formula & symmetry & case & functional & remark & V/N [Å3/atom] & measured \\
\hline
MnLaSbO6 & P312 & - & GGA-PBEsol & - & 13.1 & - \\
FeBiO3 & P4mm & under uniaxial strain of +1.2% in the [110] direction & r2SCAN+rVV10 & - & 13.0 & unstrained FeBiO3 (R3c): volume 12.36 Å³/atom (296 K, diffraction) \\
C4H11NO2Te & Pmn2_1 & - & SevenNet-0+D3(BJ) (machine-learned potential) & doubtful: it relaxed to a cell whose proportions differ from the given one's by over 8% & 9.2 & - \\
In2AsB2P5 & I-4m2 & - & GGA-PBEsol & - & 17.8 & - \\
InPtLi2 & F-43m & - & WC & - & 15.6 & - \\
SrH4O2Br2 & C2/m & - & MACE-MPA-0 (machine-learned potential) & doubtful: it relaxed to a cell whose proportions differ from the given one's by over 8% & 21.1 & - \\
Ti2KCsO12I2 & C2 & under biaxial strain of +1.6% in the (001) plane & HSE & - & 16.8 & - \\
Be2SnGePAs3 & P1 & at 1.5 GPa & HSE & - & 19.9 & - \\